formula, space group, case, method, remark, top optical phonon [cm⁻¹], expt.
Sn₂Zn₃SiP₆, C2, on the lattice of Zn3SiGe2P6, PET-OMat-S (machine-learned potential), without LO-TO splitting, 508, -
ordered Cs₀.₅Rb₀.₅SrBi, P4mm, -, DFT (r2SCAN), without LO-TO splitting, 129, -
zinc thiogallate, P-42m, -, MACE-MPA-0 (machine-learned potential), without LO-TO splitting, 324, -
CdPb3Sn2S6, Pm, at 6 GPa, DFT (r2SCAN), without LO-TO splitting, 272, -
BaSr3O4, Pm-3m, +2% biaxial strain in the (001) plane, rigid-ion Morse (force field), without LO-TO splitting, 450, -
selenium dioxide, Pmc2₁, +3% uniaxial strain along [010], HSE06+D3, without LO-TO splitting, 960, -
B₄P₂BiSb, P-4m2, -, PET-OMat-S (machine-learned potential), without LO-TO splitting, 675, -
BaPt2Zn2, I4/mmm, -, hybrid DFT (HSE06), without LO-TO splitting, 166, -
MgSr₂Sb₂, Cmc2₁, "-2.4% uniaxial strain along [001], other dimensions held", PET-MAD-S 1.6 (machine-learned potential), without LO-TO splitting, 258, -
ZnRh2In, Fm-3m, -, DFT (LDA), without LO-TO splitting, 217, -
Nb2WTiC4, P3m1, -, PET-OMat-S (machine-learned potential), without LO-TO splitting, 697, -
wurtzite gallium nitride, P6₃mc, -, DFT (r2SCAN), without LO-TO splitting, 697, "highest zone-centre phonon = 692 cm⁻¹ (300 K, inelastic x-ray scattering)"